How well do first-principles methods describe C7H5Br2O2Re (P21/m)?

Volume. Calculations give 13.43 Å³/atom with r2SCAN+rVV10. In the lab it is 14.30 Å³/atom (296 K, diffraction).